We ran r2SCAN meta-GGA on Rb2ScSbS4 (P2/m) (remark: doubtful) and found that its electron band mass is 0.83 m_e.
When cubic carbon diselenide (Pa-3) is calculated with GW (G₀W₀@HSE06), the calculated band gap is 4.60 eV.
When Heusler TiCo2Sn (Fm-3m) ((110) biaxial strain, ε = -1.5%) is calculated with MACE-MPA-0 (machine-learned potential), the cell volume per atom is 13.6 Å^3/atom. Experimentally, unstrained TiCo2Sn (Fm-3m) has a volume of 13.91 Å³/atom (diffraction).
We ran BEEF-vdW on Ti2FeIr2CuGa2 (P-4m2) (-1% biaxial strain in the (001) plane) and found that its cell volume per atom is 14.0 Å^3/atom.
When orthorhombic Mo2IrCo5 (Amm2) is calculated with MACE-MPA-0 (machine-learned potential), the E_f is -0.09 eV atom⁻¹.
We ran r2SCAN meta-GGA on tetragonal CsBe4As3 (P4/mmm) and found that its lattice parameter along the a axis is 3.810 Å, its unit cell dimension c is 10.41 Å, its density is 4.325 g/cm3 and its mean nearest-neighbour (NN) spacing is 2.456 Å.
When monoclinic CsRbK4I6 (C2/m) is calculated with DFT-LDA, the direction-averaged hole mass m_h (harmonic mean) is 0.844 m_e.
We ran GW (G₀W₀@HSE06) on monoclinic Hf2ZrTiO8 (C2/m) (+1.5% biaxial strain parallel to (001), zero out-of-plane strain) and found that its calculated minimum direct band gap is 4.548 eV.
We ran optB86b-vdW on tetragonal Zr3In2Ga (P4/mmm) (-0.75% [100] uniaxial strain) and found that its density of electronic states g(E) within roughly 0.2 eV on either side of the Fermi level is 0.733 states/eV per atom.
When Zr3O (P6322) (at 20 GPa) is calculated with r2SCAN meta-GGA, the calculated band gap is 0.00 eV.
We ran AM05+SOC on hexagonal Cr4MoN3 (P63/mmc) and found that its total magnetic moment per atom is 0.00 μB per atom.
We ran LAK on YbFeIn5 (P4/mmm) (remark: not the ground state; 4f moments left out) and found that its density of electronic states g(E) within roughly 0.2 eV on either side of the Fermi level is 0.436 states/eV per atom, its spin polarization around the Fermi energy is -24.38 % and its highest spin moment of any atom is 2.995 μ_B.
We ran HSE06 hybrid DFT on monoclinic Cd3SnSi2O8 (C2/m) (using the Mg3SnSi2O8 cell parameters) and found that its calculated band gap is 2.67 eV.
We ran HSE06 hybrid DFT on monoclinic MgZnSn2P4O16 (C2/m) ((001) biaxial strain, ε = +3%) and found that its calculated band gap is 4.54 eV.
We ran WC on an ultrathin sheet of W2S3Te (remark: doubtful) and found that its electron affinity is 4.27 eV.
We ran DFT (PBEsol) on Au2HgSiS2Se2 (Fmm2) and found that its cell volume per atom is 23.2 Å^3/atom.